Calculated properties

Hf₃S₂Se₂Te₂ (P3m1)
functional: vdW-DF3-opt1
volume: 25.2 Å³/atom

CdS (R3m), biaxially strained by +2.25% in the (0001) plane, cell otherwise fixed
functional: PBEsol
remark: without LO-TO splitting
top optical phonon: 278 cm-1
measured: CdS (F-43m): highest zone-centre phonon 246 cm⁻¹ (film, 4.1 nm, 100 K, in situ resonant Raman)